Computed values

compound, space group, case, theory, remark, result, measured
monoclinic ZrLaBa2O6, "C2/m, monoclinic", at 4 GPa, r²SCAN, -, lattice parameter a 10.55 Å; length of lattice vector b 6.083 Å; c 6.195 Å; density 6.132 g/cm3; average nearest-neighbour interatomic distance 2.221 Å; minimum first-shell distance around Zr 2.084 Å, -
triclinic Sn2ZnCdSbP3, "P1, triclinic", at 8 GPa, r²SCAN, -, lattice parameter a 5.717 Å; length of lattice vector b 5.760 Å; c 6.964 Å; density 5.563 g/cm3; average nearest-neighbour interatomic distance 2.393 Å; average Sn-site bond length (4 nearest neighbors) 2.529 Å, -
W2AuPd3, Pmm2, +2.4% uniaxial strain along [001], r²SCAN, -, lattice parameter a 2.770 Å; length of lattice vector b 3.945 Å; c 8.442 Å; density 15.91 g/cm3; average nearest-neighbour interatomic distance 2.751 Å; minimum first-shell distance around Pd 2.740 Å, -
Cd2Mg5Te7, R3m, -, PBEsol, -, lattice parameter a 4.568 Å; c 78.09 Å; density 4.376 g/cm3; average nearest-neighbour interatomic distance 2.791 Å, -
trigonal Cd2MgSe3, "P3m1, trigonal", -, r²SCAN, -, lattice parameter a 4.296 Å; c 21.01 Å; density 4.808 g/cm3; average nearest-neighbour interatomic distance 2.614 Å, -
rhombohedral GaAlMg3O6, "R3m, rhombohedral", -, r²SCAN, -, lattice parameter a 3.178 Å; c 40.70 Å; density 3.716 g/cm3; average nearest-neighbour interatomic distance 1.936 Å, -
rhombohedral In4Se3S, "R3m, rhombohedral", uniaxial strain ε = -0.5% along [11-20], r²SCAN+D3(BJ), -, lattice parameter a 3.984 Å; c 50.20 Å; density 5.273 g/cm3; average nearest-neighbour interatomic distance 2.611 Å; minimum first-shell distance around Se 2.631 Å; largest Se–ligand distance in the first coordination shell 2.635 Å, -
triclinic PbSnCd2Ge2P2As2, "P1, triclinic", under biaxial strain of -0.8% in the (100) plane, r²SCAN, -, lattice parameter a 6.397 Å; length of lattice vector b 6.498 Å; c 6.598 Å; density 6.207 g/cm3; average nearest-neighbour interatomic distance 2.518 Å; minimum first-shell distance around P 2.421 Å, -
Mg3Zn2Te5, I-4m2, -, r²SCAN, -, lattice parameter a 4.460 Å; c 31.84 Å; density 4.413 g/cm3; average nearest-neighbour interatomic distance 2.719 Å; minimum first-shell distance around Te 2.677 Å; largest Te–ligand distance in the first coordination shell 2.785 Å, -
monoclinic NiCuO2, "C2/m, monoclinic", -, r²SCAN, doubtful, lattice parameter a 5.423 Å; length of lattice vector b 2.820 Å; c 5.569 Å; density 6.716 g/cm3; average nearest-neighbour interatomic distance 1.985 Å; lattice parameter β (conventional cell) 116.4 degrees, -
Ti2AgCu, P4mm, -, r²SCAN, -, lattice parameter a 3.175 Å; c 6.140 Å; density 7.169 g/cm3; average nearest-neighbour interatomic distance 2.680 Å; average bond length from Ti to its 14 closest atoms 2.915 Å, -
orthorhombic AuC2N3, "Cmcm, orthorhombic", -, HSE06+D3, -, lattice parameter a 3.548 Å; length of lattice vector b 6.176 Å; c 16.63 Å; density 4.794 g/cm3; average nearest-neighbour interatomic distance 1.312 Å; minimum first-shell distance around Au 1.954 Å, -
ScNbO4, Pnc2, -, HSE06, -, lattice parameter a 5.097 Å; length of lattice vector b 4.797 Å; c 5.696 Å; density 4.813 g/cm3; average nearest-neighbour interatomic distance 1.929 Å, -
tetragonal CuNaC2, "P4/mmm, tetragonal", -, r²SCAN, -, lattice parameter a 3.725 Å; c 4.913 Å; density 2.692 g/cm3; average nearest-neighbour interatomic distance 1.757 Å; minimum first-shell distance around C 1.244 Å; largest C–ligand distance in the first coordination shell 1.244 Å, a = 3.766 Å (X-ray powder diffraction)
GaAlBP3, P3m1, at 8 GPa, r²SCAN, -, lattice parameter a 3.552 Å; c 8.944 Å; density 3.405 g/cm3; average nearest-neighbour interatomic distance 2.127 Å; minimum first-shell distance around P 1.945 Å; largest P–ligand distance in the first coordination shell 2.291 Å, -
tetragonal Hg2Cd3Se5, "I-4m2, tetragonal", -, r²SCAN, -, lattice parameter a 4.356 Å; c 30.70 Å; density 6.461 g/cm3; average nearest-neighbour interatomic distance 2.662 Å; minimum first-shell distance around Hg 2.674 Å; largest Hg–ligand distance in the first coordination shell 2.677 Å, -